Compound & Symmetry & expt. & Functional & Result \\
\hline
alpha-AlAsO$_4$ & - & volume = 13.63 Å³/atom (293 K, diffraction) & SevenNet-0 (machine-learned potential) & volume per atom 14.5 Å³/atom \\
tetragonal ZnSr$_2$Ba$_2$ & P4/mmm & - & rSCAN & electronic density of states near the Fermi level (within about 0.2 eV) 1.215 states/eV per atom \\